DFT results

Compound & Symmetry & Case & Theory & Remark & Result & observed \\
\hline
L12 FePd3 & Pm-3m & - & DFT (LDA) & - & density of states within about 0.4 eV of the Fermi energy 1.181 states/eV per atom; electron spin polarization in an energy window around E_F -54.25 %; highest spin moment of any atom 3.144 Bohr magnetons & ordered moment = 3 μB (for Fe, a preliminary value, reduced to 0 K, by neutron diffraction, on an ordered as-cast sample) \\
Ag6Cu5Al & Amm2 & neutral B interstitial, 36-atom cell & DFT-PBEsol & - & density of states within about 0.4 eV of the Fermi energy 0.306 states/eV per atom & - \\
SnMnCuSe4 & #74 & neutral interstitial Ne atom (Ne_i), 28-atom supercell & DFT-r2SCAN & - & density of states within about 0.4 eV of the Fermi energy 0.293 states/eV per atom; electron spin polarization in an energy window around E_F 61.04 %; total magnetization of the cell 15.55 Bohr magnetons; highest spin moment of any atom 4.228 Bohr magnetons & - \\
ScRhGaAl4 & P4/mmm & neutral Ga interstitial, 28-atom cell & AM05 & doubtful: a label or description may not fit the structure that was computed & density of states within about 0.4 eV of the Fermi energy 0.373 states/eV per atom & - \\